DFT results

At the DFT (PBEsol) level, a (111) surface slab of LaH2 (thickness ≈ 10 Å, N substituted for the outermost H) shows a work function of 4.08 eV.

According to DFT (PBEsol), the (1 0 0) face of TiMnSi2 (space group No. 31) (3.8-Å-thick slab) has a mean distance to the closest neighbouring atom of 2.411 Å, a distance between the top and bottom atomic planes of the slab of 2.217 Å and a shortest interatomic distance of 2.349 Å.

At the DFT (PBE) level, RbNa2BO3 (space group No. 59) shows a maximum phonon frequency at Γ (simulation cell) of 1195 cm⁻¹.

At the PET-OMat-S (machine-learned potential) level, Si2GeSn (space group No. 160) shows an atomic volume of 24.7 Å³ per atom.

According to r2SCAN+rVV10, a sheet of Pt2SSe3 (space group P2/m) (2 layers) has a work function of 4.78 eV.

According to DFT (PBE), Ga3As2Sb (space group No. 44) has a formation enthalpy of -0.27 eV per atom.

According to HSE06@PBE, the (11-20) face of Cs2FI (space group No. 166) (9.6-Å-thick slab) has a calculated E_g of 4.34 eV.

According to DFT (PBE), the (1 1 0) face of Ta2MoCo (space group No. 225) (6.6-Å-thick slab) has a net magnetic moment μ of 0.09 μ_B/atom.

At the vdW-DF-cx level, HfTi2N3 (space group No. 139) shows an electronic density of states near the Fermi level (within about 0.4 eV) of 0.374 states/eV per atom.

According to DFT (PBE), the (0 1 0) face of NbWSi4 (space group No. 65) (4.0-Å-thick slab) has an E_surf of 2.16 J/m^2.

At the HSE06 hybrid DFT level, a (11-20) surface slab of AlSb (thickness ≈ 11 Å, As substituted for the outermost Sb) shows an electron affinity χ of 3.80 eV.

According to PBE+D3(BJ), RbLuSe2 (space group No. 166) has an atomic volume of 28.9 Å³ per atom. In experiments on it, the volume is 29.06 Å³/atom (153 K, diffraction).

At the BLYP level, a sheet of HfZrV2S8 shows a work function of 5.64 eV.

According to DFT (PBE), delafossite AgRhO2 (space group No. 166) has an atomic volume of 13.1 Å³ per atom.

According to PBE+D3(BJ), mercury substituting for gallium (site 2 of 2) in 3R-GaSe (1 of 14 replaced) has an a-axis lattice constant of 3.815 Å, a lattice parameter c of 23.41 Å, an avg. dopant–NN distance (4 neighbors) of 2.658 Å and a lattice volume change on a per-atom basis of 0.080 %.

At the vdW-DF-cx level, Cl substituting for Te (3-fold site) in PtPdTe2S2 (space group Pm) (1 in 8) shows an electronic density of states near the Fermi level (within about 0.4 eV) of 0.354 states/eV per atom.

At the r2SCAN meta-GGA level, a two-dimensional crystal of TaSe2 (space group No. 194) (N = 5 layers) shows a work function of 5.55 eV. As measured, TaSe2 (P63/mmc) has a work function of 5.5 eV (film, 4 layers, in-situ ultraviolet photoemission).

According to optB88-vdW, a neutral Pt vacancy in Janus PtSSe (space group P3m1) (27-atom cell) (remark: doubtful) has an electronic density of states near the Fermi level (within about 0.4 eV) of 0.254 states/eV per atom.

According to SevenNet-0 (machine-learned potential), ThFePb (space group No. 189) has a formation enthalpy of -0.11 eV per atom.

According to DFT (PBEsol), neutral tantalum on the niobium site in TaNbP4 (space group No. 8) (36-atom cell, μ_i = μ_i(pure element)) has a formation enthalpy of 0.07 eV.

At the r2SCAN meta-GGA level, the (0 0 1) face of orthorhombic CaTiO3 (space group No. 62) (8.0-Å-thick slab) shows an ionization energy of 6.40 eV.

According to PET-OMat-S+D3(BJ) (machine-learned potential), PbCd5Se2S3Te (space group No. 8) has a formation enthalpy of -0.50 eV per atom.

According to r2SCAN meta-GGA, a neutral vacancy on the molybdenum sublattice (site 2 of 2) in NbMoN2 (space group No. 156) (32-site supercell) has an electronic density of states near the Fermi level (within about 0.4 eV) of 0.336 states/eV per atom.

At the rev-vdW-DF2 level, a two-dimensional crystal of SnGeSe2 (space group No. 26) (N = 2 layers) (remark: doubtful) shows an electron affinity χ of 4.16 eV.

According to DFT (PBE), the (11-20) face of wurtzite SiGe (space group No. 186) (H-terminated 5.9 Å slab) has a surface formation energy with respect to the bulk and H2 molecules of 0.234 J/m^2.

According to rVV10, W4S3Te5 (space group No. 156) has an a-axis lattice constant of 3.445 Å and a lattice parameter c of 27.10 Å.

According to PBE+D3(BJ), a sheet of BiSbSeTe2 (space group R3m) (2 layers) (remark: doubtful) has an ionization energy of 4.57 eV.

According to DFT (PBEsol), the (11-20) face of SnGeSTe (space group No. 160) (6.2-Å-thick slab) has a calculated E_g of 0.37 eV.

According to optB86b-vdW, TaW3S8 (space group No. 8) (remark: doubtful: it includes the strain energy of another functional's geometry) has a formation enthalpy of -1.03 eV per atom.

At the DFT (PBE) level, the (1 0 0) face of Sc4InN5 (space group No. 87) (10.8-Å-thick slab) shows an E_surf of 1.46 J/m^2.

According to DFT (PBEsol), a two-dimensional crystal of AlP has a mean distance to the closest neighbouring atom of 2.264 Å, a thickness t measured between outermost atomic centres of 0.000 Å and a mean nearest-neighbour (NN) distance of aluminum for a coordination number of 3 of 2.264 Å.

According to DFT (PBEsol), the (11-20) face of AgGaNBr (space group No. 160) (10.0-Å-thick slab) has an ionization energy of 6.25 eV.